Simulation summary

| Formula | Symmetry | measured | Theory | Result |
|---|---|---|---|---|
| R-Nb2O5 | - | volume 14.64 Å³/atom (diffraction) | r2SCAN | cell volume per atom 14.0 Å³/atom |
| Mg2NbN3 | P2_1/c, No. 14 | - | DD-r2SCANH with spin-orbit coupling | offset of the lowest direct gap above the band gap computed with DD-r²SCANH 0.00 eV |